Calculated properties

TlGaF₆ (space group R3̄, no. 148) by SevenNet-0 (machine-learned potential) -> V/N 14.7 Å3/atom
CaAg2SiS4 (space group I222) by MACE-MPA-0 (machine-learned potential) -> V/N 21.3 Å3/atom
ordered Mg₀.₅Cd₀.₅O (space group R3̄m, no. 166) by PBEsol+D3(BJ) -> V/N 10.9 Å3/atom
Ga₄C₃ (space group R3̄m, no. 166), biaxial ε_∥ = -0.8%, (0001) plane by HISS -> V/N 11.9 Å3/atom
RuRh2 (space group I4/mmm) by DFT (PBEsol) -> V/N 13.4 Å3/atom
Na₂BaSiSe₄ (space group I4̄2m, no. 121) by mBEEF -> V/N 28.5 Å3/atom
Zr₃SiO₈ (space group I4̄2m, no. 121) by r2SCAN meta-GGA -> V/N 10.7 Å3/atom
α-Sn (space group Fd-3m), -2% uniaxial strain along [110] by GFN1-xTB (tight binding) -> V/N 34.2 Å3/atom; vs experimental value: unstrained Sn (Fd-3m): volume 34.19 Å³/atom (diffraction)
ordered Sn₀.₂₅Si₀.₇₅ (space group Imm2, no. 44), uniaxial strain ∥ [001]: -1.6% by DFT (PBEsol) -> V/N 22.9 Å3/atom
Ag₃Ga (space group P6̄m2, no. 187) by PET-OMAD-S (machine-learned potential) -> V/N 16.5 Å3/atom
dizirconium silicide (space group I4/mcm, no. 140) by HSE06 hybrid DFT -> V/N 19.3 Å3/atom; vs experimental value: volume 19.29 Å³/atom (diffraction)
CaTaN₂ (space group R3̄m, no. 166) by r²SCAN+D3(BJ) -> V/N 11.9 Å3/atom
Au₄Si (space group I4̄2m, no. 121), uniaxial strain ∥ [110]: -4.5% by r²SCAN+D3(BJ) -> V/N 17.5 Å3/atom
rubidium hexafluoroiridate(V) (space group R3̄m, no. 166) by WC -> V/N 17.0 Å3/atom
Nb (space group Cccm) by GFN1-xTB (tight binding) -> V/N 19.8 Å3/atom; vs experimental value: Nb (Im-3m): volume 18.07 Å³/atom (diffraction)
Ta₄W (space group R3̄m, no. 166) by MACE-MPA-0 (machine-learned potential) -> V/N 17.7 Å3/atom